{"formula": "Sc4Zn", "sg": "I4/mmm", "xc": "rev-vdW-DF2", "theoretical band gap [eV]": 0.00}
{"formula": "Hf3Sn2S2Se8", "sg": "P-3m1", "xc": "HSE06+D3(BJ)", "theoretical widest gap near the Fermi level [eV]": 0.809, "theoretical gap between filled and empty levels [eV]": 0.809}
{"formula": "TiNi5Si", "sg": "P4/mmm", "case": "Co substituting for Ni (12-fold site), 1 in 20", "xc": "r2SCAN", "substitution energy [eV]": 0.23}
{"formula": "In2GaAlO6", "sg": "P1", "case": "point defect O_i^×, 30-site supercell, all Δμ = 0 relative to the elemental phases", "xc": "PBEsol", "remark": "doubtful: it relaxed to a cell whose proportions differ from the given one's by over 8%", "formation energy [eV]": 1.25}
{"formula": "In2Ga2S3Te", "sg": "P3m1", "case": "neutral Te-on-S antisite (site 3 of 3), 32-atom cell, from the pure elements", "xc": "SevenNet-0 (machine-learned potential)", "remark": "doubtful: it includes the strain energy of another functional's geometry", "formation energy [eV]": 0.51}
{"formula": "Zr4TiC5", "sg": "I4/mmm", "case": "(001) surface, 11.5 Å film", "xc": "LDA", "density of states within about 0.2 eV of the Fermi level [states/eV per atom]": 0.171}
{"formula": "lanthanum cobalt manganese oxide (La2CoMnO6)", "sg": "P21/c", "xc": "HSE06", "lattice constant a [Å]": 5.490, "lattice constant b [Å]": 5.519, "lattice constant c [Å]": 9.483, "density [g/cm³]": 6.891, "mean distance to the nearest neighbour [Å]": 2.017, "β of the conventional cell [°]": 125.1, "experiment": "a = 5.526, b = 5.485 Å (polycrystal, 295 K, X-ray powder diffraction, on the paper's own axes)"}
{"formula": "Ba2PdZn4Ge3", "sg": "C222", "xc": "r2SCAN", "density of states within about 0.4 eV of the Fermi level [states/eV per atom]": 0.249}
{"formula": "In2Te (001) surface", "sg": "C2/m", "case": "thickness t = 18.5 Å", "xc": "PBEsol", "density of states within about 0.2 eV of the Fermi level [states/eV per atom]": 0.319}
{"formula": "La6CN2 (110) surface", "sg": "P-1", "case": "thickness t = 9.2 Å", "xc": "r2SCAN", "density of states within about 0.2 eV of the Fermi level [states/eV per atom]": 0.907}
{"formula": "rock-salt InAs", "sg": "Fm-3m", "case": "neutral Fe interstitial, 32-atom cell, In-rich", "xc": "OFR2", "remark": "doubtful: it includes the strain energy of another functional's geometry", "formation energy [eV]": -0.62}
{"formula": "Sn5Pb3Se8", "sg": "Cm", "xc": "r2SCAN-L", "remark": "doubtful: it includes the strain energy of another functional's geometry", "formation energy [eV/atom]": -0.53}
{"formula": "ScRu2P2", "sg": "I4/mmm", "xc": "PBEsol+DMFT", "largest lasting moment of a d shell in the paramagnet [μB]": 0.027, "largest instantaneous moment of a d shell [μB]": 1.427, "mass enhancement of the quasiparticles": 1.065}
{"formula": "VSiO3 (001) surface", "sg": "C2/c", "case": "thickness t = 9.9 Å", "xc": "r2SCAN", "remark": "not the ground state", "work function [eV]": 4.04}
{"formula": "YSeO3F", "sg": "P21/m", "xc": "PBEsol", "volume [Å³/atom]": 16.5}
{"formula": "TaNb2WTe8", "sg": "Imm2", "xc": "PBEsol", "density of states within about 0.4 eV of the Fermi level [states/eV per atom]": 0.638}
{"formula": "La2Cu4AlSn3", "sg": "C222", "case": "Ga substituting for Sn (4-fold site), 1 in 9", "xc": "PBEsol", "density of states within about 0.4 eV of the Fermi level [states/eV per atom]": 0.415}
{"formula": "Cs2Li2SeS", "sg": "P-1", "xc": "PBEsol", "remark": "doubtful: it relaxed to a cell whose proportions differ from the given one's by over 8%", "mean electron effective mass [m_e]": 0.34}
{"formula": "SrAuAg (110) surface", "sg": "Pnma", "case": "thickness t = 7.9 Å", "xc": "HSE06", "remark": "doubtful: it includes the strain energy of another functional's geometry", "surface energy [J/m2]": 0.74}
{"formula": "Ba3SiO", "sg": "Pnma", "case": "point defect S_O, site fraction 1/8", "xc": "PBEsol", "substitution energy [eV]": 1.84}
{"formula": "HfZrBi (110) surface", "sg": "I4mm", "case": "thickness t = 10.6 Å", "xc": "r2SCAN", "density of states within about 0.2 eV of the Fermi level [states/eV per atom]": 1.062}
{"formula": "Ta4Nb3W3", "sg": "Amm2", "xc": "r2SCAN", "volume [Å³/atom]": 17.3}
{"formula": "LaGaBi2", "sg": "P6/mmm", "case": "point defect Sb_Bi (next to 4 Bi and 4 La), site fraction 1/24", "xc": "HSE06", "substitution energy [eV]": -0.14}
{"formula": "Ca2LaRh", "sg": "Cmcm", "xc": "PBEsol", "density of states within about 0.4 eV of the Fermi level [states/eV per atom]": 0.761}
{"formula": "LaY2PS2", "sg": "P1", "xc": "r2SCAN", "theoretical band gap [eV]": 0.00}
{"formula": "VMoPd", "sg": "P4/nmm", "xc": "WC", "density of states within about 0.4 eV of the Fermi level [states/eV per atom]": 0.978}
{"formula": "3R delafossite YCuO2", "case": "point defect Si_O, 12.5% Si doping", "xc": "TASK", "theoretical gap between filled and empty levels [eV]": 0.526}
{"formula": "SnGeSi4", "sg": "I-4m2", "case": "point defect Bi_Sn, site fraction 1/5", "xc": "PBEsol", "remark": "doubtful", "substitution energy [eV]": 1.02}
{"formula": "Sc5RuPd4", "sg": "P4/mmm", "xc": "vdW-DF-C09", "density of states within about 0.2 eV of the Fermi level [states/eV per atom]": 0.521}
{"formula": "IrSn2 (311) surface", "sg": "Fm-3m", "case": "thickness t = 9.6 Å", "xc": "optB86b-vdW", "remark": "doubtful: it includes the strain energy of another functional's geometry", "surface energy [J/m2]": 1.33}
{"formula": "Cs4Rb4ZnHgBi4", "sg": "C2/m", "xc": "PBEsol", "formation energy [eV/atom]": -0.38}
{"formula": "Mg2RuGa", "sg": "P63/mmc", "case": "point defect Co_Ru, site fraction 1/8", "xc": "AM05", "remark": "doubtful: it includes the strain energy of another functional's geometry", "substitution energy [eV]": 0.26}